KCeSe4 (P4/nbm): theory against experiment

Band gap
- calculated, EV93: 0.00 eV
- calculated, PBEsol: 0.00 eV
- calculated, PBEsol+SOC: 0.00 eV
- calculated, r²SCAN+rVV10: 0.69 eV
- calculated, r2SCAN: 0.21 eV
- calculated, HSE06: 1.56 eV
- lab: 1.59 eV
- lab: 1.54 eV (UV-vis reflectance)